Calculations on Pd14CuSn [Amm2] with DFT-r2SCAN yield a Bader volume averaged over Pd sites of 15.3 Å³, a Bader volume averaged over Cu sites of 11.6 Å³ and a Bader volume averaged over Sn sites of 14.8 Å³.
Calculations on Rb3PaV2Te6 [C2/m] with DFT-HSE06 yield a calculated direct band gap of 1.90 eV.
With DFT-r2SCAN, we obtain for LaPdPtAl [P-6m2] an absorptive part of the interband relative permittivity at 3 eV of 13 and an absorptive part of the interband relative permittivity at 5 eV of 6.7.
With DFT-r2SCAN, we obtain for SrCrSeO6 [C2] an elastic stiffness C11 of 273 GPa, an elastic stiffness C12 of 110 GPa, an elastic stiffness C13 of 58.3 GPa, an elastic stiffness C22 of 251 GPa, an elastic stiffness C23 of 54.8 GPa and an elastic stiffness C33 of 137 GPa.
With r2SCAN+rVV10, we obtain for Fr2Cl13 [P-1] an atomic volume of 32 A^3/atom.
With DFT-r2SCAN, we obtain for CsClF4 [I4/mcm] an E_form of -1.5 eV atom⁻¹.
Calculations on CsScP2Se3S4 [C2] with r2SCAN+rVV10 yield an effective mass of electrons of 0.62 mₑ.
Calculations on Y8Se3S4 [C2/m] with DFT-r2SCAN yield a shortest Y–S bond length of 2.68 Å and a shortest Y–Se bond length of 2.80 Å.
With DFT-r2SCAN, we obtain for Sc2RuIn3 [P63/mmc] a magnitude of e²qQ/h at the Ru site of 19.1 MHz, a max. NQR freq. (Ru) of 5.72 MHz, a Vzz at the In nucleus of -14.7 ×10²¹ V/m², an electric field gradient asymmetry η at the indium nucleus of 0.31, a magnitude of e²qQ/h at the In site of 275 MHz and a max. NQR freq. (In) of 45.4 MHz.
With r2SCAN+rVV10 shifted to the HSE06 gap, we obtain for C6H18AsCl2NSi2 [P-1] a refractive index at 589 nm in a direction 38° from the a axis of 1.64, a refractive index at 589 nm for light polarized at 50° to b of 1.71 and a refractive index at 589 nm for light polarized at 46° to b of 1.72.
Calculations on C14H12N4 [P-1] with r2SCAN+rVV10 yield a Bader volume averaged over C sites of 9.9 Å³, a Bader volume averaged over H sites of 6.1 Å³ and a Bader volume averaged over N sites of 17.8 Å³.
With DFT-r2SCAN, we obtain for CaY2Zn2 [P4/mbm] an electronic density of states at the Fermi level N(EF) of 0.84 per eV per atom.
Calculations on Zr6PtAl2 [P-62m] with DFT-r2SCAN yield a shortest Zr–Pt bond length of 2.72 Å and a shortest Zr–Al bond length of 2.98 Å.
Calculations on VCo3 [Pm-3m] with DFT-r2SCAN yield a B0 of 223 GPa.
Calculations on Ca2MgAl [P4/mmm] with DFT-r2SCAN yield an absorptive part of the interband relative permittivity at 0.5 eV of 95, an absorptive part of the interband relative permittivity at 0.75 eV of 47, an absorptive part of the interband relative permittivity at 1 eV of 19, an absorptive part of the interband relative permittivity at 1.25 eV of 12, an absorptive part of the interband relative permittivity at 1.5 eV of 12 and an absorptive part of the interband relative permittivity at 2 eV of 13.
Calculations on Y2HfZn6 [P6/mmm] with DFT-r2SCAN yield a λ_dip (reflectance) of 420 nm and a reflectance at the dip of 34 %.
With DFT-r2SCAN, we obtain for YSc2MgO [P4/mmm] an E_form of -1.3 eV atom⁻¹.
Calculations on RhCu2 [P-3m1] with DFT-r2SCAN yield a real permittivity ε′ at 633 nm of -15 and an absorptive part ε2 of the complex permittivity for 633 nm light of 19.
Calculations on NbVMn2 [Fm-3m] with DFT-r2SCAN yield an E_form of 0.0 eV atom⁻¹.
Calculations on SiTe2 [P2_1/c] with DFT-HSE06 yield a calculated electronic band gap of 1.4 eV.
Calculations on La5Rh2Sb [I4/mcm] with DFT-r2SCAN yield a worst-axis ρ0λ of 51.4 ×10⁻¹⁶ Ω m² and a transport spin polarisation of -10 %.
Calculations on farringtonite-type Co3(PO4)2 with r2SCAN+U yield a shear modulus G of 34.8 GPa, a Young's modulus of 92.2 GPa, a transverse contraction ratio of 0.32, a calculated density of 3.80 g/cm³, a bulk modulus of elasticity of 80.8 GPa and a universal elastic anisotropy index of 0.52. When it is measured, the density is 3.8 g/cm³ (monoclinic) and the bulk modulus is 75 GPa (farringtonite-type monoclinic, 300 K, high-pressure powder XRD).
With DFT-r2SCAN, we obtain for BaAt2·2H2O [C2/c] a shortest O–H bond length of 0.98 Å, a shortest H–At bond length of 2.74 Å and a shortest Ba–O bond length of 2.87 Å.
With r2SCAN+rVV10, we obtain for Rb3AgS2 [Ibam] a me* (DOS) of 0.45 mₑ, an effective density of states in the conduction band at 300 K of 7.7e+18 cm^-3, a CB1–CB2 separation of 0.83 eV, a mh of 4.8 mₑ, a DOS effective mass m*_DOS (holes) of 5.9 mₑ and a valence band effective density of states Nv at 300 K of 3.6e+20 cm^-3.
With DFT-r2SCAN, we obtain for Y3Ni4In7 [C2/m] a CIELAB lightness of 77, an a* of 5, a CIELAB b* of 6 and a C* of 8.
With DFT-r2SCAN, we obtain for Ta2NbFe9 [R-3m] a mean Bader effective charge QB of Ta of 0.97 e, a mean Bader effective charge QB of Nb of 1.13 e and a mean Bader effective charge QB of Fe of -0.34 e.
Calculations on NaLiZn2H6 [C2/c] with DFT-r2SCAN yield a mean Bader effective charge QB of Na of 0.85 e, a mean Bader effective charge QB of Li of 0.89 e, a mean Bader effective charge QB of Zn of 0.76 e and a mean Bader effective charge QB of H of -0.54 e.
Calculations on VCr3Pt12 [P4/mmm] with DFT-r2SCAN yield a number of 3d electrons per vanadium atom in filled states of 3.7, a V 3d-band center vs. EF (occupied states) of -2.29 eV, a number of 3d electrons per chromium atom in filled states of 4.9, a Cr 3d-band center vs. EF (occupied states) of -2.09 eV, a number of 5d electrons per platinum atom in filled states of 8.9 and a Pt 5d-band center vs. EF (occupied states) of -3.74 eV.
With r2SCAN+rVV10, we obtain for PtH14C10O4 [P-1] a number of 5d electrons per platinum atom in filled states of 8.3, an occupied Pt 5d band center relative to the valence band maximum of -1.83 eV, a number of 1s electrons per hydrogen atom in filled states of 0.6, an occupied H 1s band center relative to the valence band maximum of -5.67 eV, a number of 2p electrons per carbon atom in filled states of 2.7 and an occupied C 2p band center relative to the valence band maximum of -5.54 eV.
With r2SCAN+rVV10, we obtain for Ba5O4 [I4/m] an atomic volume of 24 A^3/atom.
With r2SCAN+rVV10, we obtain for MgSbO2Br [P21/m] a number of 4p electrons per bromine atom in filled states of 5.6 and an occupied Br 4p band center relative to the valence band maximum of -2.42 eV.
With DFT-r2SCAN, we obtain for CuSe3O9 [Cc] an effective mass of electrons at an angle of 8° to the crystallographic a axis of 9.0 mₑ, a me* at 8° from the ab-plane normal of 9.7 mₑ and a conduction-band effective mass along b of 12 mₑ.